First-principles data

Task: estimate the PBEsol result for WGeSi (No. 107) (+1.5% (100) biaxial strain).
Answer: density of states N(E) averaged over approximately E_F ± 0.2 eV 0.208 states/eV per atom, ⟨v_F⟩ 4.681 10⁵ m/s, strain energy per atom 8.861 meV per atom and average of the two in-plane principal stresses (tension taken as positive) 6.428 GPa

Task: estimate the bond-order (force field) result for sphalerite zinc telluride (+1.6% (001) biaxial strain).
Answer: strain energy per atom 2.719 meV per atom and average of the two in-plane principal stresses (tension taken as positive) 0.956 GPa

Task: estimate the RPBE result for α-trisilicon tetranitride (+2.4% (101̄0) biaxial strain).
Answer: calculated minimum vertical band gap 4.768 eV
Experimentally, unstrained Si3N4 (P31c) has an optical gap of 5.6 eV (powder, diffuse reflectance edge).

Task: estimate the PET-OMat-S (machine-learned potential) result for IrMgSb₂ (No. 160).
Answer: lowest q = 0 optical phonon frequency ν_opt (minus sign if imaginary) 10.48 cm⁻¹

Task: estimate the PBE result for AgF2H (R-3m).
Answer: mass density 4.071 g/cm3, ⟨d_NN⟩ 1.492 angstrom, lattice constant a 3.840 angstrom, unit cell dimension c 14.08 angstrom and average distance from the Ag site to its 6 nearest neighbors 2.519 angstrom

Q: What does PBEsol give for VTaTi₂S₈ (No. 35) (+1.5% (100) biaxial strain)?
A: The magnetic moment is 0.12 μ_B/atom.

Task: estimate the r2SCAN result for Ti₂SnPb₃O₉ (No. 65).
Answer: calculated bandgap 2.70 eV

Q: What does HSE03 give for SbInNi₂O₆ (No. 146) (+3% (0001) biaxial strain)?
A: The magnetic moment is 0.00 μ_B/atom.

Task: estimate the PET-OMat-S+D3(BJ) (machine-learned potential) result for In₄Te₂SeS (No. 156) (ε_[112̄0] = +0.5%, uniaxial).
Answer: atomic volume 31.6 Å³/atom

Q: What does RPBE give for a 2D form of aurous chloride (cell parameters taken from AuBr)?
A: The valence band maximum below the vacuum level is 5.80 eV.

Q: What does PBE give for MgZnSi2O6 (Cm) (on the lattice of MgZnGe2O6)?
A: The calculated bandgap is 1.69 eV.

Q: What does WC give for Zr2Nb3CN4 (Immm) (on the lattice of Ti2Nb3CN4)?
A: The density of states N(E) averaged over approximately E_F ± 0.2 eV is 0.363 states/eV per atom.